Calculated properties

Measurements on V6O13 (C2/m) find a = 11.922, b = 3.68, c = 10.138 Å (on the paper's own axes). Calculations on V6O13 in C2/m, #12 with r²SCAN+rVV10 yield a lattice constant a of 11.843 Å, a b of 3.650 Å, a lattice constant c of 10.094 Å and an angle between the a and c axes of 100.75 °.

When Sb2S3 (Pnma) is measured, the volume is 24.36 Å³/atom (diffraction). Calculations on orthorhombic Sb2S3 with BEEF-vdW yield a cell volume per atom of 27.4 A^3/atom.

Experimentally, BiTaO4 (P-1) has a band gap of 2.77 eV (powder, UV-visible diffuse reflectance). With PBE0, we obtain for alpha-BiTaO4 (single point on the r2SCAN geometry) a theoretical smallest valence-to-conduction band separation at the same k-point of 5.23 eV.

Calculations on yellow-phase CsSnI3 in Pnma (on the r2SCAN+rVV10 structure) with r²SCAN0 yield a theoretical smallest valence-to-conduction band separation at the same k-point of 3.58 eV.

In the lab, LaCuO2 (R-3m) shows a highest zone-centre phonon of 652 cm⁻¹ (3-layer polytype, powder, Raman). Calculations on 3R-LaCuO2 with HSE06 hybrid DFT (remark: without LO-TO splitting) yield a highest Γ-point phonon frequency of 642 cm⁻¹.

As measured, ScAu (Pm-3m) has a formation enthalpy of -152 kJ/mol. With MS2, we obtain for CsCl-type ScAu an enthalpy of formation of -0.83 eV/atom.

In experiments on Cs3Bi2I6Cl3 (P-3m1), the optical gap is 2.07 eV. Calculations on Cs3Bi2I6Cl3 in P-3m1, #164 with PBE0 yield a theoretical smallest valence-to-conduction band separation at the same k-point of 3.54 eV.

With DFT-LDA, we obtain for B3 BeTe an enthalpy of formation of -0.36 eV/atom.

Calculations on elpasolite Cs2AgSbCl6 with HSE06, corrected for spin-orbit coupling yield an enthalpy of formation of -1.38 eV/atom.

Experiment gives TiSi2 (Fddd) a formation enthalpy of -170 kJ/mol (give or take 0.029, by high-temperature calorimetry). With LAK, we obtain for C54-TiSi2 an enthalpy of formation of -0.42 eV/atom.

With rVV10, we obtain for Bi2Ge3O9 in P63/m, #176 a theoretical smallest valence-to-conduction band separation at the same k-point of 2.68 eV.

Calculations on ZnAs in Pbca, #61 with DFT-LDA yield an enthalpy of formation of -0.10 eV/atom.

In experiments on FePt3 (Pm-3m), a = 3.88 Å (L1_2). Calculations on isoferroplatinum (FePt3) with revTPSS yield a lattice constant a of 3.856 Å.

As measured, NdIr2 (Fd-3m) has a = 7.605 Å (C15 Cu2Mg type). With DFT-LDA, we obtain for C15 NdIr2 a lattice constant a of 7.547 Å.

Experimentally, CsLu7Se11 (Cmce) has a volume of 28.19 Å³/atom (293 K, diffraction). With PBE+D3, we obtain for CsLu7Se11 in Cmce a cell volume per atom of 27.7 A^3/atom.

Calculations on Zr2Co in I4/mcm, #140 with PBE+D3 yield a Zr spin moment of 0.00 μ_B and a Co spin moment of 0.00 μ_B.

In experiments on ScB2 (P6/mmm), the bulk modulus is 196 GPa (powder, high-pressure X-ray diffraction). With MS2, we obtain for AlB2-type ScB2 in P6/mmm, #191 an incompressibility of 200 GPa.

As measured, NaBrO3 (P213) has a shear modulus of 16.68 GPa (cubic, single crystal, 298 K, Hill average of single-crystal constants, adiabatic, ultrasonic pulse), a Poisson's ratio of 0.265 (cubic, single crystal, 298 K, Hill average of single-crystal constants, adiabatic, ultrasonic pulse), a C11 of 54.5 GPa (cubic, single crystal, 298 K) and a C12 of 19.1 GPa (cubic, single crystal, 298 K). Calculations on NaBrO3 in P213, #198 with DFT (PBEsol) yield a polycrystalline shear modulus G of 17.7 GPa, an orientation-averaged Young's modulus of 44.2 GPa, an orientation-averaged Poisson's ratio of 0.247, a C11 of 55.9 GPa, a C12 of 15.7 GPa and a C13 of 15.7 GPa.

When AgInSe2 (I-42d) is measured, the formation enthalpy is -241.8 kJ/mol. Calculations on chalcopyrite AgInSe2 in I-42d, #122 with MS2 yield an enthalpy of formation of -0.35 eV/atom.

With HSE06 hybrid DFT, we obtain for CrC6O6 in Pnma, #62 a theoretical energy band gap of 5.00 eV.

As measured, BaCu2GeS4 (P3121) has a band gap of 2.47 eV (powder). With mTASK, we obtain for BaCu2GeS4 in P3121 (on the r2SCAN structure) a theoretical smallest valence-to-conduction band separation at the same k-point of 2.02 eV.

With BEEF-vdW, we obtain for GdIn3 in Pm-3m, #221 (remark: in its own antiferromagnetic order) a net spin moment of 0.00 Bohr magnetons per atom.

Calculations on CeRhIn5 in P4/mmm, #123 with rVV10 yield a net spin moment of 0.14 Bohr magnetons per atom.

Measurements on GaN (F-43m) find a zone-centre TO phonon of 558 cm⁻¹ (zincblende, 300 K, Raman scattering). Calculations on zincblende GaN in F-43m, #216 with rev-vdW-DF2 yield a zone-center TO phonon frequency of 527 cm⁻¹.